DFT results

## Y7Ir2Te2 (Imm2)
LDA results
N(E) within ~0.4 eV of EF: 0.840 states/eV per atom

## double perovskite Cs2NaFeCl6 (Fm-3m), neutral Cl vacancy, 30-atom cell
DD-r²SCANH results
remark: doubtful
theoretical largest energy gap near the Fermi level: 1.498 eV
experiment: Cs2NaFeCl6 (Fm-3m): optical gap 2.48 eV (at 90 K, by optical absorption, on a single crystal)

## MgCdSeTe (Cc), (010) surface, 13.2 Å film
r²SCAN+D3(BJ)-ATM results
theoretical smallest direct gap: 2.375 eV

## HfZr3Sn2N2 (P3m1)
HSE12s results
remark: doubtful
N(E) within ~0.4 eV of EF: 0.417 states/eV per atom

## Cd3O2Cl2 (P21/c), (001) surface, 11.9 Å film
r2SCAN results
average nearest-neighbor distance ⟨dNN⟩: 2.271 angstrom
film thickness measured between the outermost atomic centers: 11.68 angstrom
minimum distance between any two atoms: 2.045 angstrom

## Cs2Lu2Bi2S (I4/mmm)
r²SCAN-L results
N(E) within ~0.4 eV of EF: 0.263 states/eV per atom

## C15 ZrCo2 (Fd-3m), La substituting for Zr, 1 in 8
PET-OMAD-S (machine-learned potential) results
ΔE_sub: 1.38 eV

## ZrNbCu2Si4 (P4mm), neutral Si-on-Cu antisite defect (SiCu), 32-atom cell, from the pure elements
r2SCAN results
E_form: 1.20 eV

## pentavanadium octasulfide (C2/m), Mn replacing vanadium (Mn_V) (site 3 of 3), 1 in 10
HSE12s results
net spin magnetic moment per cell: 20 Bohr magnetons
max. atomic spin moment ms: 3.828 Bohr magnetons

## CdHg4Se2Te3 (F222)
r2SCAN results
a-axis length: 6.431 angstrom
b-axis lattice constant: 6.434 angstrom
unit-cell parameter c: 31.91 angstrom

## VRu2Zn (P4/mmm), neutral vacancy on the Zn sublattice (v_Zn), 32-atom cell, from the pure elements
vdW-DF3-opt2 results
remark: doubtful: it includes the strain energy of another functional's geometry
E_form: 2.60 eV

## YNi2Zn4 (I4/mmm), (100) surface, 9.5 Å film
r2SCAN results
average nearest-neighbor distance ⟨dNN⟩: 2.486 angstrom
film thickness measured between the outermost atomic centers: 8.798 angstrom
minimum distance between any two atoms: 2.383 angstrom